Computed values

At the GGA-PBEsol level, Ba3Sc2O6 (I4/mmm) shows an electron effective mass of 1.06 m_0.
At the GGA-PBEsol level, TaN (P63/mmc) (on the lattice of MoN) shows a density of states within about 0.2 eV of the Fermi energy of 0.265 states/eV per atom.
According to rev-vdW-DF2, face-centered cubic Cu has a density of states within about 0.2 eV of the Fermi energy of 0.304 states/eV per atom, a Fermi-surface average of vF of 10.88 10⁵ m/s, a Voigt–Reuss–Hill shear modulus of 52.09 GPa, a Hill-averaged Young's modulus of 139.9 GPa, a C11 of 185.9 GPa and a C12 of 129.9 GPa. Measurements on it find a shear modulus of 48.3 GPa (fcc), a Young's modulus of 130 GPa (soft), a C11 of 168 GPa (single crystal, 300 K) and a C12 of 121 GPa (single crystal, 300 K).
At the SCAN level, Li2InSb (P4/mmm) (+2.4% biaxial strain in the (001) plane, other dimensions held) (remark: doubtful) shows a density of states within about 0.2 eV of the Fermi energy of 0.285 states/eV per atom and a Fermi-surface average of vF of 10.54 10⁵ m/s.
At the SevenNet-l3i5 (machine-learned potential) level, ZnLa2TiO6 (R-3) shows a mean atomic volume of 12.6 Å³ per atom. Experimentally, ZnLa2TiO6 (P21/c) has a volume of 12.33 Å³/atom (diffraction).
At the SCAN level, Ga5AlAs6 (P31m) shows a hole effective mass (harmonic mean over directions) of 0.143 m_0.
According to PET-OMat-S (machine-learned potential), Ag6ZnSi (Pmm2) has a frequency of the lowest Γ-point optical mode (negative values denote imaginary frequencies) of 39.53 cm⁻¹.
At the Tersoff (force field) level, ordered Ge0.9Si0.1 (I-4m2) (+1.5% shear strain between [100] and [001]) shows an energy relative to the unstrained structure of 1.057 meV/atom and a shear stress of 1.010 GPa.
At the PET-OMAD-S (machine-learned potential) level, D022 TiAl3 (I4/mmm) (at 4.5 GPa) (remark: without LO-TO splitting) shows a maximum zone-center phonon frequency (no LO-TO splitting) of 358 cm⁻¹.
At the r2SCAN meta-GGA level, Ba3TaTi2O9 (P4/mmm) (+3% uniaxial strain along [110]) shows a calculated energy band gap of 0.00 eV.
According to r2SCAN meta-GGA, Sc3GaAl2N6 (Amm2) (+1.2% biaxial strain in the (100) plane) has a mean atomic volume of 12.0 Å³ per atom.
According to HSE06@PBE, Zn2HfSnO6 (R3) (+2.4% biaxial strain in the (11-20) plane) has a calculated energy band gap of 4.30 eV.
At the GGA-PBE level, ordered PbS0.5Se0.5 (P3m1) shows a calculated direct band gap of 1.153 eV. In the lab, PbS0.5Se0.5 (alloy, Fm-3m) shows a band gap of 0.33 eV (300 K).
According to GGA-PBE, DyCrB4 (Pbam) has a mean atomic volume of 9.8 Å³ per atom.
At the GW (G0W0@PBE) level, BAlAs2 (P-4m2) shows a calculated energy band gap of 1.30 eV.
According to GGA-PBEsol, ordered Al0.75In0.25P (P-43m) (-0.5% biaxial strain in the (001) plane) has a theoretical density of 3.091 g/cc, an average nearest-neighbor distance ⟨dNN⟩ of 2.391 Å, a shortest Al–neighbor distance in the first coordination shell of 2.374 Å, a largest Al–ligand distance in the first coordination shell of 2.374 Å and a strain along the (001) plane normal of 0.533 %.